## TaTi3Zn2Si2 (Fmm2)
MACE-MPA-0 (machine-learned potential) results
bulk modulus: 154 GPa

## costibite CoSbS
PBE results
lattice constant a: 3.641 Å
lattice constant b: 4.868 Å
lattice constant c: 5.840 Å
density: 6.827 g/cm³
mean distance to the nearest neighbour: 2.353 Å
shortest distance between two atoms: 2.282 Å
measured: a = 3.608, b = 4.873, c = 5.852 Å (diffraction, on the paper's own axes), density = 6.89 g/cm³ (costibite, calculated from X-ray cell)

## ordered Pt2Ge1.5Si1.5 (P-6m2)
PBE results
lattice constant a: 4.021 Å
lattice constant c: 12.37 Å

## BaSrTi2O6 (Amm2), tantalum on the titanium site (Ta(Ti)), 1 in 6
r²SCAN results
lattice constant a: 7.954 Å
lattice constant b: 5.625 Å
lattice constant c: 5.624 Å
mean distance from the doped site to its 6 nearest neighbours: 1.989 Å
change in volume per atom: 1.011 %

## delafossite CuInO2 (R-3m), (11-20) surface, 5.0 Å film
PBE+D3 results
calculated band gap: 0.23 eV

## GeSiN2O (Cm), antimony on the silicon site (Sb(Si)), 1 in 6
mBJ results
net spin moment of the cell: 1 μB
largest spin moment on one atom: 0.239 μB

## Ti3Ta3Al2C4 (P3m1), hafnium on the titanium site (Hf(Ti)) (site 2 of 3), 16.7% Hf
PBE results
lattice constant a: 3.113 Å
lattice constant c: 18.86 Å
mean distance from the doped site to its 6 nearest neighbours: 2.294 Å
change in volume per atom: 1.648 %

## In2Si2O7 (C2/m), (110) facet, 10.5 Å film
PBE results
mean distance to the nearest neighbour: 1.734 Å
distance between the film's outermost nuclei: 9.600 Å
shortest distance between two atoms: 1.629 Å

## W2Mo (I4/mmm), (001) surface, 4.7 Å film
PBEsol results
work function: 4.27 eV

## GdGaO3 (R3c)
MACE-MPA-0+D3(BJ) (machine-learned potential) results
shear modulus (Hill average): 43.01 GPa
Young's modulus (Hill average): 117.1 GPa
highest zone-centre vibration of the computed cell: 706.9 cm⁻¹
Poisson's ratio (Hill average): 0.361
longitudinal speed of sound in a polycrystal: 4.941 km/s
transverse speed of sound in a polycrystal: 2.303 km/s

## Rb4HCl3 (P4/mmm), (110) surface, 12.9 Å film
PBE results
electron affinity: 0.84 eV

## Hf2ZrS2Se4 (Cm), ultrathin sheet, 1 layer
PBE+D3(BJ) results
cleavage energy: 0.41 J/m²

## rhombohedral Sb, (0001) facet, 3.7 Å film
PBEsol results
ionization potential: 5.13 eV

## PTaC2 (R3m)
rev-vdW-DF2 results
density of states within about 0.2 eV of the Fermi level: 0.736 states/eV per atom
mean Fermi velocity: 2.560 10⁵ m/s

## Ag5Bi (R32)
LDA results
energy of formation: 0.10 eV per atom

## Be5Zr (P6/mmm), neutral interstitial boron atom (B(i)), 54-atom cell, Zr-rich
AM05 results
remark: doubtful: it includes the strain energy of another functional's geometry
defect formation energy: 2.09 eV

## α-CaH2, (010) facet, 8.9 Å film
PBEsol results
remark: doubtful: it includes the strain energy of another functional's geometry
surface energy: 0.75 J/m²

## GaPO4 (I-4)
PBEsol results
lattice constant a: 4.933 Å
lattice constant c: 7.428 Å
density: 3.025 g/cm³
mean distance to the nearest neighbour: 1.589 Å
shortest distance between two atoms: 1.542 Å
measured: GaPO4 (α-quartz homeotype, P3121): density = 3.57 g/cm³ (single crystal, 298 K)

## Ni3Ge2 (P-6m2), (11-20) surface, 5.8 Å film
PBEsol results
surface energy: 1.50 J/m²

## marcasite FeS2 (Pnnm), (010) surface, 13.5 Å film
PBE results
remark: doubtful
ionization potential: 5.01 eV

## tetradymite-type Sb2SeTe2 (R-3m), ultrathin sheet, 1 layer
LDA results
ionization potential: 5.14 eV

## L12 NbCo3, (111) facet, 6.2 Å film
PBEsol results
mean distance to the nearest neighbour: 2.489 Å
distance between the film's outermost nuclei: 4.102 Å
shortest distance between two atoms: 2.482 Å

## Ti2RuCu (P4/mmm)
r²SCAN results
calculated band gap: 0.00 eV

## Pb2MoWO8 (I-4)
HSE06 results
calculated band gap: 3.82 eV

## HfZrS4 (P2/m), sheet, 1 layer
vdW-DF-cx results
hole mass (harmonic mean over directions): 0.245 m_e

## CoAl (R-3m), (11-20) facet, 6.8 Å film
PBE results
mean distance to the nearest neighbour: 2.434 Å
distance between the film's outermost nuclei: 5.542 Å
shortest distance between two atoms: 2.356 Å

## CuAl2-type Zr2Fe, (101) facet, 10.4 Å film
r²SCAN+rVV10 results
work function: 3.88 eV

## Cd2AuAg (Fm-3m), zinc on the gold site (Zn(Au)), 12.5% Zn
LDA results
lattice constant a: 6.532 Å
mean distance from the doped site to its 8 nearest neighbours: 2.811 Å
change in volume per atom: -0.352 %

## ThCr2B6 (Immm)
PET-MAD-S 1.6 (machine-learned potential) results
bulk modulus: 209 GPa

## FePd (P63/mmc)
MEAM (force field) results
shear modulus (Hill average): 44.15 GPa
Young's modulus (Hill average): 121.9 GPa
elastic constant C11: 282.9 GPa
elastic constant C12: 165.3 GPa
elastic constant C13: 119.2 GPa
elastic constant C33: 202.8 GPa

## cristobalite-type GeO2 (P41212)
HSE06 results
calculated band gap: 5.11 eV
measured: GeO2 (rutile, P42/mnm): band gap = 4.68 eV (10 K, optical absorption)

## V3MoCo4Si4 (P-43m)
PBE results
energy of formation: -0.46 eV per atom